Calculated properties

crystal; symmetry; case; method; calculated band gap [eV]; lab value
carbonyl sulfide (COS); #160; (101̄0) biaxial strain, ε = +2%; HSE06+D3; 6.22; -
WHf₄N₄; #87; -; HSE06; 0.00; -
GaPdZr; #194; -; HISS+SOC; 0.00; -
Zn₂MgO₃; #156; uniaxial [112̄0] strain of +2.4%, laterally clamped; PBEsol; 1.10; Zn2MgO3 (alloy, P63mc): band gap = 3.99 eV (film, optical transmission)
C₁₀H₇Br₂NO₃S; #2; -; DD-RSH-CAM; 5.38; -
C20H16Br4FeS8Se8; P-1; -1% uniaxial strain along [010]; HSE06+D3(BJ); 0.00; -
PdN₂F₁₄; #87; (001) biaxial strain, ε = +1.5%; DD-RSH-CAM; 9.63; -
α-mercury sulfide; -; applied [11̄00]–[112̄0] shear of +1.5%; QSGW; 3.05; unstrained HgS (P3121): band gap = 2.1 eV (red form)
Ag₄Mg₂Sr; #139; +1% [110] uniaxial strain; LDA; 0.00; -
CBrN; #59; -; HSE06+D3; 6.49; -
TaPdTe4; Cm; +0.5% biaxial strain in the (100) plane; rev-vdW-DF2; 0.00; -
C10H10Br6IN2P; C2/m; -; LDA; 0.33; -
zinc metasilicate (ZnSiO₃); #72; +1% [001] uniaxial strain; HSE06; 5.38; -
HfZr₃Sr₄O₁₂; #123; at 2 GPa; HSEsol; 4.85; -
InGaTa2O8; Cm; -; HSE06; 5.68; -
La₃MgO; #221; +1% [001] uniaxial strain; HSE06; 0.00; -